Simulation summary

Measurements on ReO3 (Pm-3m) find a volume of 13.02 Å³/atom (diffraction). LDA predicts that ReO3 [P4/mmm] has a V/N of 12.7 A^3/atom.
WC predicts that NaBi₂ intermetallic [Fd3̄m] has a V/N of 33.7 A^3/atom.
Experimentally, TiCu2In (Fm-3m) has a volume of 15.05 Å³/atom (diffraction). r2SCAN gives Heusler TiCu2In [Fm-3m] a V/N of 14.9 A^3/atom.
r2SCAN predicts that scandium indium nitride (Sc₃InN₄) [I4/mmm] (at 1.5 GPa) has a V/N of 11.7 A^3/atom.
PET-OMAD-S (machine-learned potential) gives Zr₂HfGeO₈ [I4̄] a V/N of 10.8 A^3/atom.
r2SCAN predicts that Al₂B₃P₅ [Imm2] has a V/N of 14.8 A^3/atom.
MACE-MPA-0 (machine-learned potential) gives Cd₂Mg₃SSe₄ [R3m] a V/N of 27.6 A^3/atom.
PET-OMat-S (machine-learned potential) predicts that Ce₂N₂Te [P3̄m1] has a V/N of 20.5 A^3/atom.
Measurements on unstrained SiC (P3m1) find a volume of 10.34 Å³/atom (diffraction). r2SCAN+D3(BJ) gives 15R-SiC (+0.8% biaxial strain in the (11-20) plane) a V/N of 10.4 A^3/atom.
MS1 predicts that GaBP₂ [Pmc2₁] has a V/N of 15.5 A^3/atom.
PET-OMAD-S+D3(BJ) (machine-learned potential) predicts that 1T-HfS₂ [P3̄m1] has a V/N of 20.3 A^3/atom.
rMS-RPBEl predicts that CoCN₂ [P6₃/mmc] (-3% biaxial strain in the (0001) plane) has a V/N of 8.7 A^3/atom.
OFR2 predicts that Pb2AlNbO6 [Fm-3m] has a V/N of 12.0 A^3/atom.
LDA gives Al₃B₂As₅ [Imm2] a V/N of 18.6 A^3/atom.
HSE06 gives barium titanium manganese selenide (Ba₂TiMnSe₆) [P3̄m1] (+1.5% biaxial strain in the (0001) plane) (remark: not the ground state) a V/N of 26.8 A^3/atom.
PBEsol predicts that Na₂AgTlBr₃Cl₃ [P1] has a V/N of 26.8 A^3/atom.
N12 gives Ag2CdSiO4 [I-42m] a V/N of 14.0 A^3/atom.
PET-OMAD-S (machine-learned potential) gives gallium aluminum nitride (GaAl₄N₅) [I4/m] (+1% uniaxial strain along [001]) a V/N of 8.6 A^3/atom.
BLYP predicts that Sr₄SbCl₅ [Immm] has a V/N of 35.3 A^3/atom.
PBEsol predicts that barium calcium telluride (Ba₃CaTe₄) [Cmmm] has a V/N of 39.2 A^3/atom.
PET-OMAD-S (machine-learned potential) gives zinc silver rhodium hydride (ZnAgRhH₆) [F4̄3m] a V/N of 7.8 A^3/atom.
PBEsol gives Sn₆Si₃Ge [R3m] (-1% uniaxial strain along [11-20]) a V/N of 28.6 A^3/atom.
r2SCAN predicts that ruthenium zinc nickel phosphide (Ru₄Zn₃NiP₄) [P4̄3m] has a V/N of 13.9 A^3/atom.
EAM (force field) gives WPt₃ intermetallic [I4/mmm] (at 5 GPa) a V/N of 15.5 A^3/atom.